- defect chalcopyrite Hg2SnSe4: HSE06 hybrid DFT computed direct gap Eg^dir 1.09 eV, D_calc 6.78 g/cc, signed distance to the hull of all other phases (positive above) -3 meV/atom [lab value: density 7.13 g/cm³ (thiogallate (defect chalcopyrite), calculated from lattice parameters, X-ray)]
- WC-type zirconium monosulfide, (20-21) slab: r2SCAN+rVV10 surface energy per unit area 1.98 J m-2
- hexagonal MnPtGa: r2SCAN meta-GGA mean atomic volume 15.1 Å3/atom [lab value: volume 15.08 Å³/atom (diffraction)]
- Rb3Mo2Cl9 in No. 194: r2SCAN+U+rVV10 magnetization M 0.00 μ_B/atom
- Be35MoO36 in No. 156: r2SCAN meta-GGA mean atomic volume 7.0 Å3/atom
- TiWTc2 in No. 225: r2SCAN meta-GGA elastic shear modulus 139 GPa, modulus of elasticity 357 GPa
- cubic cesium sodium lanthanum bromide: G0W0 with spin-orbit coupling computed bandgap energy 6.97 eV
- calcium magnesium nitride in No. 164, gap: HSE06, wavelength: 589, thickness: 500: r2SCAN with independent particles and HSE06's gap, at 589 nm n at 589 nm (for ħω < direct Eg) 2.31, refractive-index anisotropy Δn at 589 nm (when below the direct energy gap) 0.098
- cubic strontium cobaltite, (221) slab: r2SCAN meta-GGA surface energy per unit area 1.01 J m-2
- Lu2FeAl3 in No. 166, (20-25) slab: r2SCAN meta-GGA surface energy per unit area 1.63 J m-2
- LaCu2Sb2 in No. 129: r2SCAN+rVV10 computed bandgap energy 0.00 eV
- PtSnS in No. 198: derived from a search for surface states (r2SCAN) semilocal Eg(surface)/Eg(bulk) 74 %
- Y4Ga2O9 in No. 14: PBEsol ΔSCF, scaled to measurement estimated energy of the first Ce³⁺ 4f–5d absorption band 3.15 eV
- barium zincate in No. 152: r2SCAN meta-GGA D_calc 5.80 g/cc, signed distance to the hull of all other phases (positive above) -11 meV/atom, E_coh 4.56 eV/atom
- Ga2GeI8 in C2/m, (311) surface: r2SCAN+rVV10 surface energy per unit area 0.14 J m-2
- Ti2SiC in No. 194: r2SCAN, harmonic min ω_opt(Γ) (r2SCAN, < 0 if imaginary) 121 cm-1, r2SCAN frequency of the highest-lying Γ phonon before the LO-TO correction 632 cm-1, lowest phonon frequency at cell-doubling wave vectors from r2SCAN (negative values denote imaginary modes) 74 cm-1, largest imaginary phonon frequency (r2SCAN, given as negative, 0 if none) 0 cm-1, maximum phonon frequency (r2SCAN) 684 cm-1, average phonon frequency (r2SCAN) 356 cm-1
- tin sesquioxide in No. 148: rev-vdW-DF2 magnetization M 0.00 μ_B/atom
- Al5As3S3 in No. 8: r2SCAN+rVV10 E_f -0.86 eV/atom
- KLiZnTe2 in No. 119: HSE06 hybrid DFT computed direct gap Eg^dir 2.48 eV, computed band gap with SOC 2.11 eV
- Mg32MnRh31Si32 in No. 8: r2SCAN meta-GGA (remark: the magnetic order is undecided) magnetization M 0.03 μ_B/atom
- ScCrTeO6 in No. 150: r2SCAN+U computed bandgap energy 2.74 eV
- Sc4V23FeGe24 in No. 5: GGA-PBEsol magnetization M 0.04 μ_B/atom
- BaPtBi in P-6m2, (0001) surface: r2SCAN+rVV10 surface energy per unit area 0.85 J m-2
- MnAu3(BrO3)6 in No. 2: r2SCAN meta-GGA bulk modulus 17 GPa